Computed values

Crystal & Space group & System & observed & Theory & Result \\
\hline
rhombohedral Na$_{2}$Sn(BO$_{3}$)$_{2}$(0001) slab & No. 148 & - & - & DFT-r2SCAN & surface energy 0.40 J/m² \\
trigonal Sn$_{2}$Sb$_{2}$Se$_{5}$ & No. 164 & - & Sn2Sb2Se5 (phase not stated): formation enthalpy -338.6 kJ/mol (298 K, EMF) & DFT-r2SCAN & formation energy -0.33 eV per atom \\
cubic magnesium chromium selenide (MgCr$_{2}$Se$_{4}$) & No. 227 & - & - & DFT-r2SCAN & bulk modulus 72 GPa \\
tetragonal AgCu$_{2}$SbSe$_{4}$ & No. 121 & - & - & DFT-r2SCAN & formation energy -0.21 eV per atom \\
NaNi2IO6 & R-3 & (0001) surface & - & r2SCAN+U & ionization energy 4.83 eV \\
tetragonal silver orthosilicate (Ag$_{4}$SiO$_{4}$) & No. 86 & temperature: 300 & - & Boltzmann equation in PET-MAD, on a structure that the potential relaxed and DFT didn't & mean lattice thermal conductivity at 300 K by the Boltzmann equation in a learned potential 1.03 W/(m K); lattice thermal conductivity in its best direction at 300 K by the Boltzmann equation in a learned potential 1.15 W/(m K); lattice thermal conductivity in its worst direction at 300 K by the Boltzmann equation in a learned potential 0.80 W/(m K); ratio of the best direction's lattice thermal conductivity to the worst's at 300 K by the Boltzmann equation in a learned potential 1.44; mean lattice thermal conductivity with one isotope of each element at 300 K by the Boltzmann equation in a learned potential 1.03 W/(m K); mean width of the phonons, as a share of their frequency, at 300 K by the Boltzmann equation in a learned potential 5.50 % \\
MnP-type ZrTe & Pnma & - & volume 24.20 Å³/atom (293 K, diffraction) & DFT-r2SCAN & volume 24.8 Å³ per atom \\
hexagonal vanadium ruthenium carbide (V$_{2}$RuC) & No. 194 & - & - & DFT-r2SCAN & resistivity at 300 K of a square wire 8 nm wide in r2SCAN, with any correction for spin-orbit coupling 40.0 μΩ cm; Drude lifetime of the electrons at 300 K in r2SCAN, with any correction for spin-orbit coupling 6.3 fs; phonon-limited resistivity at 77 K by Ziman's formula in r2SCAN, with any correction for spin-orbit coupling 4.62 μΩ cm; plasma energy in r2SCAN 4.74 eV; rise of the phonon-limited resistivity with temperature at 300 K in r2SCAN, with any correction for spin-orbit coupling 0.381 % per K; ratio of the highest to the lowest resistivity by direction in r2SCAN, with any correction for spin-orbit coupling 1.33 \\
monoclinic zinc titanium nitride (ZnTi$_{5}$N$_{6}$) & No. 12 & - & - & DFT-PBEsol & density 5.74 g/cm³; energy above competing phases 47 meV/atom; states at Fermi level 0.36 per eV per atom \\
3R-calcium digermanide & - & - & - & a learned potential, harmonic, on a structure that the potential relaxed and DFT didn't & lowest optical phonon at Γ (negative if imaginary) by a learned potential 148 cm⁻¹; highest phonon at Γ without the LO shift by a learned potential 238 cm⁻¹; lowest phonon among the waves that double the cell (negative if imaginary) by a learned potential 67 cm⁻¹; most imaginary phonon (negative, or 0 if there is none) by a learned potential 0 cm⁻¹; top of the phonon spectrum by a learned potential 251 cm⁻¹; mean phonon frequency by a learned potential 166 cm⁻¹ \\
Ba2Pd7 & R-3m & - & - & DFT-r2SCAN & density 9.38 g/cm³; energy above competing phases -2 meV/atom; cohesive energy 4.11 eV/atom; states at Fermi level 0.73 per eV per atom \\
tetragonal Ca$_{2}$MnZn$_{2}$As$_{2}$O$_{2}$ & No. 139 & - & - & DFT-r2SCAN & formation energy -1.54 eV per atom \\
karrooite (magnesium dititanate) & No. 63 & - & - & DFT-r2SCAN & lattice thermal conductivity in its best direction at 300 K by the Boltzmann equation in r2SCAN 10.89 W/(m K) \\
tetragonal platinum silicide (Pt$_{4}$Si) & No. 129 & (112) facet & - & DFT-r2SCAN & surface energy 1.72 J/m² \\
tsumoite (bismuth monotelluride) & - & - & density 8.16 g/cm³ (tsumoite, measured specific gravity) & DFT-PBEsol & density 8.31 g/cm³; energy above competing phases 3 meV/atom; states at Fermi level 0.02 per eV per atom \\
SrCaGe & Pnma & - & - & DFT-r2SCAN & lattice thermal conductivity in its best direction at 300 K by the Boltzmann equation in r2SCAN 1.89 W/(m K) \\